Benchmark for Rb3Nb2Br9 (P63/mmc)

Volume: calculated: r2SCAN+rVV10 31.36 Å³/atom | measured: 31.99 Å³/atom (diffraction)